Ru₂RhNi [P3m1]
functional: DFT-r2SCAN
theoretical VBM–CBM gap: 0.0 eV

InGa₅P₃As₃ [Pm]
functional: GFN1-xTB (tight binding)
lowest zone-center optical phonon frequency (negative if imaginary): 39.79 cm-1

GaAlO3 [Cm]
functional: PBE0@PBE
theoretical direct band gap: 5.927 eV
experiment: GaAlO3 (alloy, R-3c): band gap = 6.45 eV (film, XPS energy-loss onset)

La₄MgOS₆ [P6₃mc]
functional: PET-OMat-S (machine-learned potential)
cell volume per atom: 22 A^3/atom

GaAlN2 [P3m1], +0.75% uniaxial strain along [0001]
functional: HSE06@PBE
theoretical direct band gap: 3.761 eV

MgHgTe₁₀ [C2/m], at 1 GPa
functional: PBE+SOC
DOS near E_F (about ±0.4 eV): 0.341 states/eV per atom

SiGe [P-3m1], -4.5% uniaxial strain along [0001]
functional: GFN1-xTB (tight binding)
strain-induced change in total energy: 19.49 meV/atom
longitudinal stress in uniaxial tension (+) or compression (−): -5.954 GPa

RbKLa2S4 [C2/m]
functional: DFT-PBE
theoretical VBM–CBM gap: 2.7 eV

CoNiO₂ [P4/mmm]
functional: DFT-PBEsol
remark: not the ground state
average v_F: 1.805 10⁵ m/s
spin polarization near the Fermi level: -55.46 %
maximum atom-resolved spin moment: 2.241 μ_B

Ti₂NiSi₆ [Immm]
functional: DFT (LDA)
DOS near E_F (about ±0.2 eV): 0.605 states/eV per atom

YNiBi [F4̄3m], on the lattice of YPtBi
functional: DFT-PBE
maximum atom-resolved spin moment: 0.000 μ_B

thallium gallium sulfide [I4/mcm]
functional: DFT (LDA)
cell volume per atom: 22 A^3/atom

La₂SnN₂S₂ [P6̄m2], at 3 GPa
functional: DFT-PBEsol
cell volume per atom: 19 A^3/atom

Ag4AsH [R-3m]
functional: PET-MAD-S 1.6 (machine-learned potential)
cell volume per atom: 16 A^3/atom

NaAu2 [Fd-3m]
functional: DFT (LDA)
formation energy per atom: -0.3 eV atom⁻¹

chalcopyrite silver gallium diselenide [I4̄2d]
functional: DFT (LDA)
isotropic shear modulus μ (Hill approximation): 20.45 GPa
VRH Young's modulus: 55.66 GPa
C11: 86.88 GPa
C12: 59.88 GPa
C13: 57.48 GPa
experiment: C11 = 80.1 GPa (inelastic neutron scattering), C12 = 51.6 GPa (inelastic neutron scattering), C13 = 52.6 GPa (inelastic neutron scattering)